Calculated properties

Task: estimate the HSE06 result for Nb2NiAl3 (R-3m).
Answer: compression modulus 171 GPa

Q: What does HSE06 give for MnAlCl6 (C2/m)?
A: The maximum site-projected spin moment is 3.891 μ_B.

Task: estimate the PBEsol result for Au2Ag2Ga (P4/mbm) (-3% uniaxial strain along [110]).
Answer: volume per atom 17.8 Å³ per atom

Task: estimate the OFR2 result for Rh ((110) in-plane biaxial strain of +1%).
Answer: volume per atom 13.7 Å³ per atom
In experiments on unstrained Rh (Fm-3m), the volume is 13.75 Å³/atom (diffraction).